First-principles data

Q: What does PBEsol+DMFT give for LiRhSe2 (P-3m1) (at 8 GPa)?
A: The maximum long-time d-shell magnetic moment in the paramagnetic phase is 0.010 μB and the maximum short-time (τ = 0) d-shell moment is 1.160 μB.

Q: What does r2SCAN give for FeBaSbO6 (P312, No. 149) (antiferromagnetic order between adjacent (10-11) planes)?
A: The net spin moment is 0.00 Bohr magnetons per atom.

Task: estimate the r2SCAN result for CoTaTiSi2 (I-4m2, No. 119) (remark: doubtful).
Answer: enthalpy of formation -0.25 eV atom⁻¹

Task: estimate the PBEsol result for NbO (Pm-3m).
Answer: mean atomic volume 12.3 Å^3/atom
Measurements on NbO (Pm-3m) find a volume of 12.44 Å³/atom (diffraction).